Calculations on Sn2H7N3O2 (space group P-1, #2) with rVV10 yield a volume per atom of 12 A^3/atom.

Calculations on BaGa2B2O7 (space group Cmcm) (-3% biaxial strain in the (001) plane) with MACE-MPA-0 (machine-learned potential) yield a volume per atom of 12 A^3/atom. As measured, unstrained BaGa2B2O7 (Cmcm) has a volume of 12.36 Å³/atom (diffraction).

With MS2, we obtain for hexagonal TaB2 ((10-10)-plane biaxial strain: +3%) a volume per atom of 9 A^3/atom. As measured, unstrained TaB2 (P6/mmm) has a volume of 8.93 Å³/atom (diffraction).

Calculations on Pb4Zr3O10 (space group I4/mmm, #139) with hybrid DFT (HSE06) yield a volume per atom of 15 A^3/atom.

With DFT (r2SCAN), we obtain for MgY2 (space group I4/mmm, #139) ((100)-plane biaxial strain: +0.75%) a volume per atom of 30 A^3/atom.

Calculations on perovskite KZnF3 ((110)-plane biaxial strain: -1.2%) with DFT-PBEsol yield a volume per atom of 13 A^3/atom. In experiments on unstrained KZnF3 (Pm-3m), the volume is 13.29 Å³/atom (diffraction).

With DFT (r2SCAN), we obtain for CaLi2Ga (space group Fm-3m, #225) a volume per atom of 20 A^3/atom.

With rev-vdW-DF2, we obtain for PtTiNb2S8 (space group P3m1) (at 3 GPa) a volume per atom of 18 A^3/atom.

Calculations on FeNi4Zn3 (space group P4/mmm) with BEEF-vdW yield a volume per atom of 12 A^3/atom.

With rVV10, we obtain for C2H8N2 (space group P21/c) (at 4 GPa) a volume per atom of 6 A^3/atom. As measured, C2H8N2 (P21/c) at ambient pressure has a volume of 6.74 Å³/atom (296 K, diffraction).

Calculations on PtNi3S6 (space group R3) with r2SCAN+rVV10 yield a volume per atom of 15 A^3/atom.

With DFT-PBEsol, we obtain for BaB2HfO6 (space group R-3, #148) a volume per atom of 13 A^3/atom. When BaB2HfO6 (R3c) is measured, the volume is 13.00 Å³/atom (295 K, diffraction).

With DFT-PBEsol, we obtain for Ag2GeTe3 (space group Cmc21) (-4.5% biaxial strain in the (100) plane) a volume per atom of 29 A^3/atom.

Calculations on InYSe2 (space group C2/c, #15) with MACE-MPA-0 (machine-learned potential) yield a volume per atom of 27 A^3/atom.

With DFT (r2SCAN), we obtain for Sc4SiS4 (space group Cc, #9) a volume per atom of 20 A^3/atom.

Calculations on MoSe2 (space group Pa-3, #205) with DFT-PBEsol yield a volume per atom of 20 A^3/atom.